{"compound": "Cs2MnBr5", "space_group": "I4mm", "method": "r²SCAN+U+rVV10", "formation enthalpy [eV/atom]": -1.52}
{"compound": "diantimony trioxide", "space_group": "Iba2", "method": "r²SCAN+rVV10", "formation enthalpy [eV/atom]": -1.43, "lab value": "Sb4O6 (solid II): formation enthalpy = -1440.6 kJ/mol (298 K)"}
{"compound": "Tl4BaSBr4", "space_group": "I4/m", "method": "r2SCAN meta-GGA", "atomic volume [A^3/atom]": 36.8}
{"compound": "potassium lead sulfide K2Pb2S3", "space_group": "C2/c", "method": "r²SCAN+rVV10", "atomic volume [A^3/atom]": 31.4}
{"compound": "ScMnBi", "space_group": "P-62m", "method": "a learned potential, on a structure that the potential relaxed and DFT didn't", "MLIP-relaxed volume (no DFT relaxation) [A^3/atom]": 21.17, "ΔE_f with both energy and relaxation from an ML potential instead of DFT [eV/atom]": -0.290, "ML-potential decomposition energy (negative if stable, structure relaxed by the potential and not by DFT) [meV atom⁻¹]": 227}
{"compound": "cesium gadolinium oxide Cs5GdO4", "space_group": "I-4", "method": "DFT (PBE)", "atomic volume [A^3/atom]": 36.1}
{"compound": "PtGeTe", "space_group": "Pca21", "method": "HSE06 hybrid DFT", "calculated smallest direct gap [eV]": 0.81}
{"compound": "TlHgO2Cl", "space_group": "C2/m", "method": "HSE06 hybrid DFT", "calculated smallest direct gap [eV]": 1.90, "calculated density [g/cm³]": 7.60}
{"compound": "sodium telluride Na5Te3", "space_group": "I4/m", "method": "r2SCAN meta-GGA", "net magnetic moment μ [Bohr magnetons per atom]": 0.00}
{"compound": "KF3", "space_group": "I4/mcm", "method": "r²SCAN+rVV10", "calculated density [g/cm³]": 2.63, "E_hull (compound itself excluded from the hull) [meV atom⁻¹]": 14, "cohesive energy (E_coh) [eV/atom]": 2.49}
{"compound": "Rb2NiMnCl6", "space_group": "P4/mmm", "method": "r²SCAN+U", "maximum on-site magnetic moment [Bohr magnetons]": 4.42, "saturation magnetisation μ_0M_s [T]": 0.00, "FM stabilisation energy against the most favourable competing order [meV per magnetic atom]": -83}
{"compound": "thallium copper nickel chloride Tl2CuNiCl6", "space_group": "P4/mmm", "method": "r2SCAN meta-GGA", "net magnetic moment μ [Bohr magnetons per atom]": 0.00}
{"compound": "paraelectric antimony sulfide iodide", "method": "HSEsol", "calculated band gap E_g [eV]": 2.21, "lab value": "band gap = 1.89 eV (paraelectric orthorhombic Pnma, single crystal, 300 K, optical absorption spectroscopy)"}
{"compound": "Ti2NiP2", "space_group": "Pnma", "method": "r2SCAN meta-GGA", "atomic volume [A^3/atom]": 13.7}
{"compound": "LiNbF6", "space_group": "R-3", "method": "r2SCAN meta-GGA", "calculated density [g/cm³]": 3.33, "E_hull (compound itself excluded from the hull) [meV atom⁻¹]": -84, "cohesive energy (E_coh) [eV/atom]": 5.04}
{"compound": "Li2CuN", "space_group": "Pna21", "method": "HSE06 hybrid DFT", "calculated smallest direct gap [eV]": 1.47}